| crystal | symmetry | system | measured | method | remark | result |
|---|---|---|---|---|---|---|
| NiAs-type manganese telluride | - | - | - | DFT-r2SCAN | - | net magnetization 0.0 μ_B/atom |
| Cs2Cu2HfSe4 | P4_2/mcm | - | - | DFT-PBE | - | theoretical minimum direct band gap 1.96 eV |
| CsFeVO4 | I-4 | - | - | DFT-r2SCAN | - | max. atomic moment 3.33 Bohr magnetons; saturation magnetisation μ_0M_s 0.33 T; magnitude of the spin polarisation of the Fermi-level density of states 100 %; E(lowest non-FM order) − E(FM) 38 meV per magnetic atom |
| Zr2SnS6 | P-3m1 | - | - | r2SCAN+rVV10 | - | heat of formation -1.4 eV/atom |
| KAuH2 | I4/mcm | - | - | r2SCAN+rVV10 | - | D_calc 6.08 g/cc; energy relative to competing phases -42 meV per atom; atomisation energy per atom 2.64 eV/atom |
| LiBa | Cmcm | - | - | DFT-PBE | - | D_calc 2.67 g/cc; atomisation energy per atom 1.71 eV/atom; electronic DOS g(E_F) 1.10 per eV per atom |
| Zr3Cu4Si6 | I4/mmm | - | - | DFT-r2SCAN | - | net magnetization 0.0 μ_B/atom |
| Ru2PdPt6Pb | I4/mmm | - | - | DFT-r2SCAN | the magnetic order is undecided | net magnetization 0.1 μ_B/atom |
| LaVSe3 | Cmcm | - | - | DFT-PBE | - | theoretical band gap 0.0 eV |
| BaSr3S2F4 | Pm | - | - | DFT-HSE06 | - | theoretical minimum direct band gap 4.60 eV; D_calc 4.12 g/cc |
| NbCoCuAl4 | P4/mmm | - | - | DFT-r2SCAN | - | shear elastic modulus 95 GPa; Young's modulus 234 GPa |
| GdNi2Ge2 | I4/mmm | - | - | DFT-r2SCAN | - | theoretical band gap 0.0 eV |
| Li2YScO4 | P2/c | - | - | DFT-PBEsol | - | net magnetization 0.0 μ_B/atom |
| Tc5SiB2 | I4/mcm | - | - | DFT-r2SCAN | - | heat of formation -0.3 eV/atom |
| CsCoO2 | Cc | - | CsCoO2 (Cmce): ordered moment 2.628 μB (for Co, 300 K, neutron powder diffraction) | DFT-r2SCAN | - | max. atomic moment 2.56 Bohr magnetons; saturation magnetisation μ_0M_s 0.00 T; E(lowest non-FM order) − E(FM) -220 meV per magnetic atom |
| europium(II) thiocyanate | C2/c | - | - | DFT-r2SCAN | - | max. atomic moment 6.77 Bohr magnetons; saturation magnetisation μ_0M_s 0.63 T; E(lowest non-FM order) − E(FM) 2 meV per magnetic atom |
| YMnCo4 | P63/mmc | - | - | DFT-r2SCAN | - | heat of formation -0.1 eV/atom |
| KSrAs | P4/nmm | start: HSE06 | - | derived from G0W0@HSE06 | - | ΔE_g (G₀W₀ − HSE06) 0.61 eV |
| K2TlTaS4 | Ama2 | - | - | r2SCAN+rVV10 | - | D_calc 4.37 g/cc; atomisation energy per atom 4.34 eV/atom |
| lepidocrocite-type vanadium oxyhydroxide | Cmc2_1 | - | - | r2SCAN+U+rVV10 | - | V/N 9 A^3/atom |
| PbGeMo2S6 | Pc | - | - | r2SCAN+rVV10 | - | D_calc 5.27 g/cc; energy relative to competing phases 42 meV per atom; atomisation energy per atom 4.52 eV/atom |
| Sn2RuBr6 | R-3 | - | - | vdW-DF-cx | - | heat of formation -0.5 eV/atom |
| bismuth vanadate | Pmn2_1 | - | - | DFT-PBE | - | net magnetization 0.0 μ_B/atom |
| Li2Mg2HfO5 | C2/m | - | - | DFT-r2SCAN | - | D_calc 5.48 g/cc; atomisation energy per atom 5.67 eV/atom |